Calculated properties

[GGA-PBEsol] CaCl4 (space group P-1): static relative permittivity = 10.3
[optB88-vdW] Mg2BN2Cl (space group C2/c): ΔEf = -1.57 eV per atom
[r²SCAN+D3(BJ)] AgCuZn4 (space group P4/mmm): atomic volume = 16.2 Å³/atom
[r²SCAN+D4] wurtz-stannite CdAg2SiS4, under biaxial strain of +0.8% in the (010) plane: theoretical lowest direct bandgap = 1.539 eV; vs experiment: unstrained CdAg2SiS4 (Pmn21): band gap = 2.56 eV (powder, diffuse reflectance)